Computed values

Crystal; Symmetry; Method; Remark; Formation energy [eV atom⁻¹]; observed
orthorhombic ordered Ga0.5Al0.5Sb; Pmc21, orthorhombic; GGA-PBEsol; -; -0.1; -
trigonal Al2GaIn3P6; P3m1, trigonal; r²SCAN; doubtful: it includes the strain energy of another functional's geometry; -0.5; -
trigonal ZnPbSb4O12; P-31m, trigonal; GGA-PBEsol; -; -1.5; -
rocksalt HfN; Fm-3m, cubic; DFT-LDA; -; -2.2; formation enthalpy -374 kJ/mol (298 K)
hexagonal Zn5Ca; P6/mmm, hexagonal; LAK; doubtful: it includes the strain energy of another functional's geometry; -0.2; formation enthalpy -33 kcal/mol (hexagonal, 298 K)
hexagonal ordered Sc0.75Al0.25N; P-6m2, hexagonal; PET-OMat-S (machine-learned potential); -; -1.7; -
rhombohedral GaIn2LuO6; R3, rhombohedral; vdW-DF2; doubtful: it includes the strain energy of another functional's geometry; -2.3; -
rhombohedral In3SbTe6; R3m, rhombohedral; PET-MAD-S 1.6 (machine-learned potential); doubtful: it includes the strain energy of another functional's geometry; -0.3; -
calcite-type MgCO3; -; GGA-PBE; doubtful: it includes the strain energy of another functional's geometry; -2.0; formation enthalpy -1095.8 kJ/mol (magnesite, 298.15 K)
tetragonal NiIrHf2; P4/mmm, tetragonal; MACE-MPA-0 (machine-learned potential); -; -0.7; -
tetragonal Ti2SrBaO6; P4/mmm, tetragonal; MACE-MPA-0 (machine-learned potential); -; -3.3; -
orthorhombic HfTa6C7; Immm, orthorhombic; r2SCAN+rVV10; -; -0.8; -
trigonal HfMgCu2S4; P-3m1, trigonal; GGA-PBEsol; -; -0.8; -
monoclinic ZrSiC2; Cm, monoclinic; rVV10; doubtful: it includes the strain energy of another functional's geometry; -0.1; -
HfZrO4; P21/m; DFT-LDA; doubtful: it includes the strain energy of another functional's geometry; -3.9; -
orthorhombic Zr3SrBa2O9; Cmmm, orthorhombic; GGA-PBEsol; -; -3.4; -